Simulation summary

Q: What does DFT (PBEsol) give for the (101) surface of NaInTe2 in I4/mcm (10.8 Å film)?
A: The surface energy is 0.4 J/m².

Q: What does PBEsol+D3 give for the Gaᵢ (q = 0) defect in GaAl₄P₅ in Imm2 (30-atom cell, from the pure elements) (remark: doubtful: it includes the strain energy of another functional's geometry)?
A: The formation energy is 3.1 eV.

Task: estimate the optB88-vdW result for the (11-20) surface of Zn5S4Se in R3m (7.7 Å film).
Answer: ionization energy 6.2 eV

Q: What does vdW-DF-cx give for the Vac_In (q = 0) defect (10-fold site) in In₅Bi in R3̄m (24-atom cell, Bi-rich) (remark: doubtful: it includes the strain energy of another functional's geometry)?
A: The formation energy is 0.8 eV.

Task: estimate the PET-OMAD-S (machine-learned potential) result for Nb₈CN₅ in C222.
Answer: bulk modulus 265 GPa

Task: estimate the PET-MAD-S 1.6 (machine-learned potential) result for a (101̄0)-oriented surface of WMo₂ in P3̄m1 (11.5 Å film).
Answer: surface energy 3.3 J/m²

Task: estimate the DFT (PBE) result for a (010)-oriented surface of GaAl₃N₄ in Cm (6.3 Å film).
Answer: ionization energy 5.8 eV

Task: estimate the DFT (PBE) result for the W_Ta defect in TaNb₃N₄ in P6̄m2 (1 in 4).
Answer: lattice constant a 2.953 Å, lattice constant c 11.53 Å, mean distance from the doped site to its 6 nearest neighbours 2.206 Å and change in volume per atom -0.429 %

Q: What does DFT (PBE) give for a (010)-oriented surface of Zn₂SSe in Pmc2₁ (20.5 Å film)?
A: The electron affinity is 4.1 eV.

Q: What does DFT (PBE) give for a (001)-oriented surface of scheelite lanthanum niobate (5.9 Å film)?
A: The ionization energy is 6.8 eV.

Task: estimate the DFT (PBEsol) result for the Fe_Mg defect in zinc-blende magnesium selenide in F4̄3m (1 in 27).
Answer: net spin moment of the cell 4.001 μB and largest spin moment on one atom 3.270 μB

Task: estimate the PBE0@PBE result for the O_F defect (3-fold site) in strontium fluoride (SrF₂) in Pnma (1 in 16).
Answer: calculated gap between filled and empty levels 4.478 eV, net spin moment of the cell 1 μB and largest spin moment on one atom 0.505 μB

Q: What does DFT (PBEsol) give for a (100)-oriented surface of thorium diantimonide (ThSb₂) in P4/nmm (6.5 Å film)?
A: The surface energy is 1.2 J/m².

Task: estimate the PET-OMAD-S (machine-learned potential) result for the (001) surface of orthorhombic NaTaO3 in Pnma (5.5 Å film).
Answer: surface energy 1.0 J/m²

Task: estimate the DFT (PBEsol) result for a (112̄0)-oriented surface of cadmium metaarsenate (CdAs₂O₆) in P3̄1m (7.3 Å film).
Answer: surface energy 1.2 J/m²

Q: What does DFT (PBEsol) give for a (110)-oriented surface of zinc-blende gallium nitride in F4̄3m (9.5 Å film)?
A: The electron affinity is 4.2 eV.
In experiments on GaN (P63mc), the electron affinity is 4.11 eV.

Task: estimate the AM05 result for a (001)-oriented surface of alpha-Sr₂VO₄ in I4/mmm (6.3 Å film) (remark: doubtful: it includes the strain energy of another functional's geometry).
Answer: surface energy 0.7 J/m²

Q: What does DFT-LDA give for a (112̄0)-oriented surface of PtAg₃Cu₄ in R3m (4.1 Å film) (remark: doubtful: it includes the strain energy of another functional's geometry)?
A: The surface energy is 2.0 J/m².

Task: estimate the SevenNet-l3i5 (machine-learned potential) result for a (110)-oriented surface of Ba₃Sr in Fm3̄m (3.4 Å film).
Answer: surface energy 0.2 J/m²

Q: What does DFT-LDA give for Zr₂Ga in I4/mcm (remark: doubtful: it includes the strain energy of another functional's geometry)?
A: The formation energy is -0.5 eV per atom.
Experimentally, it has a formation enthalpy of -160 kJ/mol, or -0.553 eV per atom (give or take 0.022, by direct synthesis calorimetry).

Q: What does DFT (PBE) give for H substituting for O (next to 6 Mg) in Mg3ZnO4 in R-3m (1 in 36)?
A: The calculated widest gap near the Fermi level is 3.147 eV and the calculated gap between filled and empty levels is 0.000 eV.

Task: estimate the DFT-LDA result for a film with its surfaces parallel to the (010) planes of Ti₂SiGe (about 7 Å thick (on the ordered crystal's own axes), with Pb for the outermost Ge).
Answer: calculated band gap 0.0 eV

Task: estimate the DFT (PBE) result for a (110)-oriented surface of zinc-blende magnesium oxide (16.3 Å film).
Answer: electron affinity 2.7 eV
In the lab, MgO (rocksalt, Fm-3m) shows an electron affinity of 0.85 eV (300 K).

Q: What does DFT-LDA give for a two-dimensional (2D) nanosheet of rhombohedral molybdenum disulfide (1 layer) (remark: doubtful)?
A: The hole mass (harmonic mean over directions) is 3.412 m_e.